triclinic In3Ga3NP4As (#1) was studied in DFT (r2SCAN), where its atomic volume equals 21.4 Å^3/atom.
A germanium atom occupying a gallium lattice site (Ge_Ga) (next to 4 Bi and 4 Ga) in tetragonal Ga3Bi (#99) (substitution level 1/24) was studied in HSE03, where its mean density of states in a window of roughly ±0.4 eV centred on E_F equals 0.416 states/eV per atom.
Cu substituting for Mg (next to 3 S and 1 Te) in MgZn3S2Te2 (P3m1) (1 in 6) was studied in DFT (r2SCAN), where its lattice constant a equals 4.086 angstrom, its unit-cell edge length c equals 27.16 angstrom, its mean distance between the dopant and its 4 nearest neighbours equals 2.434 angstrom and its relative change in mean atomic volume equals -1.290 %.
The neutral manganese self-interstitial (Mn_i) in tetragonal MnAu7 (#139) (cell size N_atoms = 32) was studied in hybrid DFT (HSE06), where its mean density of states in a window of roughly ±0.4 eV centred on E_F equals 0.254 states/eV per atom, its spin polarization near E_F equals -2.22 %, its net spin magnetisation per cell equals 4.38 Bohr magnetons and its highest spin moment of any atom equals 4.480 Bohr magnetons.
Cu2GaAlTe4 (I-4) was studied in DD-RSH-CAM, where its calculated max. energy gap near E_F equals 1.779 eV and its calculated energy gap between occupied and unoccupied states equals 1.779 eV. Measurements on Cu2GaAlTe4 (alloy, I-42d) find a band gap of 1.45 eV (nanostructure).
A 2D form of monoclinic In3Ga3Se4Te2 (#8) (1-layer slab) was studied in r2SCAN+D3(BJ), where its cleavage energy E_cl equals 0.24 J/m².
Within optB86b-vdW, an antimony atom occupying a silicon lattice site (Sb_Si) in hexagonal Hf5Si3 (#193) (substitution level 1/12) is found to have a mean density of states in a window of roughly ±0.4 eV centred on E_F of 0.523 states/eV per atom.
Within DFT (r2SCAN), a neutral Ta vacancy in Zr5TaSb2 (C2/c) (32-atom cell, from the pure elements) is found to have a formation enthalpy of 2.62 eV.
A (10-10)-oriented surface of hexagonal MgSc2B6 (#191) (9.3-Å-thick slab) was studied in DFT (r2SCAN), where its calculated electronic band gap equals 0.00 eV.
trigonal MgScCu2Ga2 (#164) was studied in r2SCAN+D3(BJ), where its mean density of states in a window of roughly ±0.2 eV centred on E_F equals 0.396 states/eV per atom.
An aluminum atom occupying a zinc lattice site (Al_Zn) (site 1 of 2) in tetragonal MgZn4Te5 (#119) (substitution level 1/12) was studied in DFT (LDA), where its calculated max. energy gap near E_F equals 1.188 eV and its calculated energy gap between occupied and unoccupied states equals 0.000 eV.
A (10-10)-oriented surface of trigonal Sr2PtIn6 (#164) (11.2-Å-thick slab) was studied in DFT (r2SCAN), where its average nearest-neighbour interatomic distance equals 2.907 angstrom, its geometric slab thickness excluding atomic radii equals 9.716 angstrom and its minimum atomic pair distance r_min equals 2.726 angstrom.
Within N12, triclinic SnGe13 (#1) is found to have a mean density of states in a window of roughly ±0.4 eV centred on E_F of 0.045 states/eV per atom.
A neutral Se vacancy in ZrPtSe2Te2 (P-3m1) (24-atom cell, from the pure elements) was studied in HSE06+D3(BJ) (remark: doubtful: it includes the strain energy of another functional's geometry), where its formation enthalpy equals 4.06 eV.
The (110) surface of Sc5Sb4S (I4/mmm) (5.7 Å film) was studied in DFT-PBEsol, where its work function equals 4.09 eV.
Within DFT (LDA), monoclinic BaCuSn (#12) is found to have a formation enthalpy of -0.41 eV atom⁻¹.